{"compound": "Ag2 Pt1 Ti1", "space_group": "P4/mmm, #123", "method": "PET-OMat-S (machine-learned potential)", "energy of formation [eV/atom]": -0.12}
{"compound": "Cu1 Pd1 Zr2", "space_group": "P4/mmm, #123", "method": "PET-OMAD-S (machine-learned potential)", "bulk modulus [GPa]": 127}
{"compound": "Zn2BeCd3Se6", "space_group": "P3m1", "method": "DFT-PBEsol", "hole mass (harmonic mean over directions) [m_e]": 0.251}
{"compound": "Co1 Ni1", "space_group": "P-3m1, #164", "method": "DFT-r2SCAN", "volume [Å³/atom]": 10.6}
{"compound": "Br2 Ge1 I2 Rb2", "space_group": "I4/mmm, #139", "system": "+1% biaxial strain in the (001) plane", "method": "DFT-HSE06", "strain normal to the (001) plane [%]": -0.491}
{"compound": "Zr6RuRh", "space_group": "I4/mmm", "method": "DFT (LDA)", "remark": "doubtful: it includes the strain energy of another functional's geometry", "energy of formation [eV/atom]": -0.34}
{"compound": "Be2 S1 Te3 Zn2", "space_group": "Pmm2, #25", "system": "at 1 GPa", "method": "mBJ", "hole mass (harmonic mean over directions) [m_e]": 0.391, "median energy of the optical transitions [eV]": 5.766}
{"compound": "Co1 Nb1 Ni1", "space_group": "Cmcm, #63", "method": "DFT-PBEsol", "remark": "without LO-TO splitting", "top optical phonon [cm-1]": 323}
{"compound": "Ge1 O4 U1", "space_group": "I41/amd, #141", "method": "DFT-PBEsol", "lattice constant a [Å]": 7.035, "lattice constant c [Å]": 6.523, "density [g/cm³]": 7.708, "mean distance to the nearest neighbour [Å]": 1.849}
{"compound": "Nb1 O8 Sc2 Ta1", "space_group": "P2, #3", "method": "MACE-MPA-0+D3(BJ) (machine-learned potential)", "lowest optical phonon at the zone centre (negative if imaginary) [cm⁻¹]": 112.5}
{"compound": "β-MoNi4", "system": "+0.75% uniaxial strain along [110]", "method": "DFT (LDA)", "density of states within about 0.2 eV of the Fermi level [states/eV per atom]": 1.013}
{"compound": "Cu2 Ga2 S1 Se2 Te1", "space_group": "P1, #1", "method": "DFT-r2SCAN", "density [g/cm³]": 5.446, "mean distance to the nearest neighbour [Å]": 2.368, "lattice constant a [Å]": 5.629, "lattice constant b [Å]": 5.661, "lattice constant c [Å]": 6.835, "mean distance from the Ga site to its 4 nearest neighbours [Å]": 2.454}
{"compound": "Sb3 Sn1", "space_group": "R-3m, #166", "method": "DFT-PBEsol", "bulk modulus [GPa]": 40}
{"compound": "Fe1 I3 Rb1", "space_group": "P63/mmc, #194", "system": "spins up-down-up-down", "method": "DFT-PBEsol", "remark": "doubtful", "energy relative to the parallel start [meV per Fe atom]": 68.37}
{"compound": "δ-uranium trioxide", "measured": "volume = 18.06 Å³/atom (diffraction)", "method": "SevenNet-0 (machine-learned potential)", "volume [Å³/atom]": 18.0}
{"compound": "In1 Mg1 Sb1 Sn1", "space_group": "P4mm, #99", "system": "on the lattice of MgInSnBi", "method": "DFT-r2SCAN", "mean Fermi velocity [10⁵ m/s]": 9.558}
{"compound": "Ag1 Br2 Cl2 K2 Li1", "space_group": "Pmm2, #25", "method": "DFT-r2SCAN", "reflectance at 589 nm [%]": 7.937, "refractive index at 589 nm": 1.784, "extinction coefficient at 589 nm": 0.000, "refractive index at 193 nm": 2.216, "extinction coefficient at 193 nm": 0.377}
{"compound": "La4SnSbTe2", "space_group": "P2/m", "method": "MACE-MPA-0 (machine-learned potential)", "bulk modulus [GPa]": 47}
{"compound": "Au1 Cu2 Ga1 Hf4", "space_group": "R-3m, #166", "method": "SOGGA", "volume [Å³/atom]": 17.2}
{"compound": "As2 Cr1 Pd3", "space_group": "Ibam, #72", "method": "DFT-r2SCAN", "energy of formation [eV/atom]": -0.28}
{"compound": "NaAuS", "space_group": "P63/mmc", "method": "DFT (LDA)", "remark": "doubtful: the cell is unstable against strain in DFT", "elastic constant C11 [GPa]": 118.0, "elastic constant C12 [GPa]": 131.2, "elastic constant C13 [GPa]": 21.18, "elastic constant C33 [GPa]": 40.42, "elastic constant C44 [GPa]": 11.03}
{"compound": "Ag1 Li1 Na2 O2", "space_group": "I4/mmm, #139", "method": "MACE-MPA-0 (machine-learned potential)", "elastic constant C44 [GPa]": 16.34, "Poisson's ratio (Hill average)": 0.228, "longitudinal speed of sound in a polycrystal [km/s]": 4.695, "transverse speed of sound in a polycrystal [km/s]": 2.788, "elastic Debye temperature [K]": 367.8}
{"compound": "Cl1 I1 Pb1", "space_group": "Pnma, #62", "method": "SevenNet-0 (machine-learned potential)", "remark": "doubtful: it includes the strain energy of another functional's geometry", "energy of formation [eV/atom]": -0.98}
{"compound": "SrMoO3 (strontium molybdate(IV))", "space_group": "Imma, #74", "system": "-0.8% biaxial strain in the (001) plane", "method": "DFT-r2SCAN", "remark": "doubtful", "shortest distance from Sr to its first shell of neighbours [Å]": 2.705}
{"compound": "Hf5 Ru1", "space_group": "P4/mmm, #123", "system": "on the lattice of Nb5Ru", "method": "DFT-PBEsol", "density of states within about 0.2 eV of the Fermi level [states/eV per atom]": 1.226}
{"compound": "Ca2 F1 O3 Sc1", "space_group": "P4/nmm, #129", "method": "DFT-r2SCAN", "energy of formation [eV/atom]": -3.56}
{"compound": "TaRu4Al3", "space_group": "P4/mmm", "method": "DFT-PBEsol", "density of states within about 0.2 eV of the Fermi level [states/eV per atom]": 0.532, "shear modulus (Hill average) [GPa]": 122.1, "Young's modulus (Hill average) [GPa]": 312.8, "elastic constant C11 [GPa]": 409.2, "elastic constant C12 [GPa]": 145.1, "elastic constant C13 [GPa]": 158.0}
{"compound": "K1 Li2 Na1 Rb4 Te4", "space_group": "I-42m, #121", "system": "on the lattice of Rb4NaAgLi2Te4", "method": "TPSSh", "computed smallest direct gap [eV]": 3.194}
{"compound": "Ag1 Nb3 Ru4", "space_group": "I4/mmm, #139", "method": "PET-OMat-S (machine-learned potential)", "elastic constant C44 [GPa]": 85.44, "Poisson's ratio (Hill average)": 0.353, "longitudinal speed of sound in a polycrystal [km/s]": 5.420, "transverse speed of sound in a polycrystal [km/s]": 2.582, "elastic Debye temperature [K]": 343.3}
{"compound": "Cs4Au2AsP", "space_group": "Amm2", "method": "DFT-HSE06", "computed smallest direct gap [eV]": 1.508, "hole mass (harmonic mean over directions) [m_e]": 0.909}
{"compound": "As3 Ge2 Hg2 P1", "space_group": "P1, #1", "method": "SevenNet-l3i5 (machine-learned potential)", "shear modulus (Hill average) [GPa]": 18.53, "Young's modulus (Hill average) [GPa]": 50.30, "highest zone-centre vibration of the computed cell [cm⁻¹]": 314.6, "energy relative to the C2 order with 50% unlike pairs [meV/atom]": 1.647, "Poisson's ratio (Hill average)": 0.357, "longitudinal speed of sound in a polycrystal [km/s]": 3.591}
{"compound": "Cd6 Cu1", "space_group": "R-3, #148", "system": "on the lattice of Ag6Cu", "method": "vdW-DF3-opt1", "density of states within about 0.2 eV of the Fermi level [states/eV per atom]": 0.315}